Calculated properties

When bcc Cs is calculated with SCAN, the cell volume per atom is 118.1 Å³/atom. Experimentally, it has a volume of 111.66 Å³/atom (78 K, diffraction). We ran SevenNet-0 (machine-learned potential) on Sn2SiGeO8 (Pm) and found that its cell volume per atom is 10.7 Å³/atom. We ran MACE-MPA-0 (machine-learned potential) on triclinic CdMg4ZnO6 (P1) and found that its cell volume per atom is 12.9 Å³/atom. When tetragonal BaCr2As2 (I4/mmm) is calculated with PBEsol (remark: not the ground state), the cell volume per atom is 20.4 Å³/atom. When Si3C (Imm2) is calculated with Tersoff (force field), the cell volume per atom is 14.3 Å³/atom. We ran MACE-MPA-0 (machine-learned potential) on orthorhombic BaCaSr2Zr4O12 (Imm2) and found that its cell volume per atom is 15.0 Å³/atom. We ran SevenNet-0 (machine-learned potential) on Pt6Si2Ge (P-6) and found that its cell volume per atom is 15.3 Å³/atom. When Ni2AuIn3 (Cmmm) is calculated with PBE, the cell volume per atom is 19.4 Å³/atom.